Within LDA, GaInPSb in No. 24 is found to have a V/N of 26.2 Å³ per atom.

In experiments on SiSe2 (Ibam), the volume is 28.28 Å³/atom (diffraction). SiSe2 in No. 14 was studied in r2SCAN+D4, where its V/N equals 26.8 Å³ per atom.

Within r2SCAN+D3(BJ), Mo2S3Se in No. 156 is found to have a V/N of 18.5 Å³ per atom.

Within r2SCAN, Cs2LiOCl in No. 123 is found to have a V/N of 27.6 Å³ per atom.

La4S4TeSe in C2/m was studied in PBEsol, where its V/N equals 33.5 Å³ per atom.

Within PET-OMAD-S (machine-learned potential), Al5PAs3Sb in No. 44 is found to have a V/N of 23.5 Å³ per atom.

Bi2O2S in No. 58 (uniaxial [001] strain of -0.5%) was studied in HSE06, where its V/N equals 17.9 Å³ per atom.

SnSi3 in No. 8 was studied in PBEsol, where its V/N equals 23.2 Å³ per atom.

YAl2GaN4 in No. 25 was studied in r2SCAN+rVV10, where its V/N equals 12.2 Å³ per atom.

Au6LiAgZn4 in No. 139 was studied in r2SCAN, where its V/N equals 15.9 Å³ per atom.

Within r2SCAN+rVV10, TaAu in P4/mmm is found to have a V/N of 17.1 Å³ per atom.

Within LAK, SnZn3Se2Te2 in No. 38 is found to have a V/N of 29.4 Å³ per atom.

Within r2SCAN+D3(BJ), CaPS3 in No. 148 is found to have a V/N of 23.5 Å³ per atom.

Sc2Ni2Ga in No. 71 was studied in r2SCAN, where its V/N equals 15.8 Å³ per atom.

Within r2SCAN+rVV10, BaPbBiTaO6 in No. 8 is found to have a V/N of 15.4 Å³ per atom.

TaRhCu4 in No. 216 was studied in PET-OMat-S (machine-learned potential), where its V/N equals 12.9 Å³ per atom.

CuAgB2S4 in No. 82 was studied in r2SCANh, where its V/N equals 15.1 Å³ per atom.

ScGa4AlSb6 in No. 156 was studied in PET-OMAD-S (machine-learned potential), where its V/N equals 29.6 Å³ per atom.

MgHfNiPd in Cmm2 was studied in SOGGA, where its V/N equals 16.0 Å³ per atom.

Within r2SCAN, Co4Mn3NiB4 in No. 38 (remark: doubtful) is found to have a V/N of 9.0 Å³ per atom.

GaAl2Sb3 in I-4m2 was studied in r2SCAN, where its V/N equals 29.3 Å³ per atom.

Pd2CuZn6 in P-62m was studied in rev-vdW-DF2, where its V/N equals 14.2 Å³ per atom.

Within r2SCAN, ZrNb3C4 in No. 65 is found to have a V/N of 11.6 Å³ per atom.

BaPtCu4 in No. 187 was studied in SCAN, where its V/N equals 16.8 Å³ per atom.

Within AM05, PdAl2 in No. 189 is found to have a V/N of 14.9 Å³ per atom.

Zr3Sc3Ru2Pd4 in No. 139 was studied in r2SCAN+SOC, where its V/N equals 17.8 Å³ per atom.

LaSeO3F in P21/m was studied in PBEsol, where its V/N equals 19.1 Å³ per atom.

V4Mo in No. 166 (under 12 GPa pressure) was studied in HSE06, where its V/N equals 12.8 Å³ per atom.

Al5P2AsSb2 in No. 160 was studied in r2SCAN, where its V/N equals 24.4 Å³ per atom.

V3Mo3Al2C4 in No. 156 was studied in r2SCAN, where its V/N equals 11.7 Å³ per atom.

Na4Ba3SrAs4 in No. 215 was studied in CAM-B3LYP, where its V/N equals 34.1 Å³ per atom.

AgSc2AsSe2 in I-4m2 (+1% uniaxial strain along [100]) was studied in MACE-MPA-0 (machine-learned potential), where its V/N equals 28.8 Å³ per atom.